First-principles data

At the PET-OMat-S (machine-learned potential) level, C6 Ta2 W3 Zr1 (space group Cm) (remark: without LO-TO splitting) shows a maximum zone-center phonon frequency (no LO-TO splitting) of 696 cm^-1.

According to rev-vdW-DF2, Mo1 Se1 Te1 (space group Pm) (under biaxial strain of +1.6% in the (001) plane) has a computed E_gap of 0.46 eV.

At the SCAN level, beta-quartz silica (remark: doubtful) shows a hole eff. mass (directional harmonic avg.) of 2.735 m0.

At the r²SCAN+rVV10 level, Fe6 Ge6 Hf1 (space group P6/mmm) (FM state) shows a total magnetic moment per atom of 1.05 μ_B/atom.

According to DFT-LDA, In2 S1 Si1 (space group R3m) (remark: without LO-TO splitting) has a maximum zone-center phonon frequency (no LO-TO splitting) of 335 cm^-1.

According to PET-OMat-S (machine-learned potential), Ta2NbCN2 (space group Imm2) (+1% biaxial strain in the (001) plane) has a total energy per atom referenced to zero strain of 4.009 meV atom⁻¹ and a half-trace of the in-plane stress tensor (compression negative) of 5.287 GPa.

According to rigid-ion Morse (force field), Ba2 O6 Ti1 Zr1 (space group P4/mmm) (+2% [110] uniaxial strain) has a volume of 14.0 Å³ per atom.

According to DFT (PBE), a 2D form of vanadium(III) oxybromide (VOBr) (uniaxially strained by +2% along a shortest lattice vector) has a total magnetic moment per atom of 0.67 μ_B/atom.

According to PET-OMat-S (machine-learned potential), gray antimony (Sb) (remark: without LO-TO splitting) has a maximum zone-center phonon frequency (no LO-TO splitting) of 149 cm^-1. Experimentally, it has a highest zone-centre phonon of 155.8 cm⁻¹ (single crystal, 7 K, femtosecond pump-probe reflectivity).

According to DFT-LDA, platinum diarsenide (PtAs2) (space group C2/c) has an enthalpy of formation of -0.34 eV/atom. As measured, PtAs2 (Pa-3) has a formation enthalpy of -176 kJ/mol (give or take 0.051, at 298 K, from decomposition pressures by torsion effusion).

According to DFT (PBE), NbRu2Al (space group P4/mmm) (+2.4% uniaxial strain along [100]) has a lattice parameter c of 6.065 angstrom, a volumetric mass density of 8.944 g/cm^3, a mean distance to the closest neighbouring atom of 2.680 angstrom, a min. Nb–1NN distance of 2.708 angstrom, a first-shell Nb bond distance (max.) of 2.708 angstrom and a ⟨ε⊥⟩ of -0.650 %.

At the PBE+D3(BJ) level, Mg1 O6 Sn5 (space group Cm) shows a lowest q = 0 optical phonon frequency ν_opt (minus sign if imaginary) of 41.23 cm^-1.

According to optB88-vdW, W3NbS2Se6 (space group P3m1) has a density of states N(E) averaged over approximately EF ± 0.4 eV of 0.208 states/eV per atom.

According to rev-vdW-DF2, Se1 Te1 W1 (space group P-6m2) (under biaxial strain of +2% in the (0001) plane) has a total energy per atom referenced to zero strain of 9.993 meV atom⁻¹ and a half-trace of the in-plane stress tensor (compression negative) of 3.399 GPa.

According to MACE-MPA-0 (machine-learned potential), Al2 Ni1 Ta1 (space group I-4m2) (-1.5% [001] uniaxial strain) has a total energy per atom referenced to zero strain of 1.225 meV atom⁻¹ and a uniaxial stress σ (positive in tension) of -1.741 GPa.

According to DFT (PBE), Al1 Ga1 In2 O6 (space group Cm) (under biaxial strain of +3% in the (001) plane) (remark: doubtful) has a hole eff. mass (directional harmonic avg.) of 1.975 m0.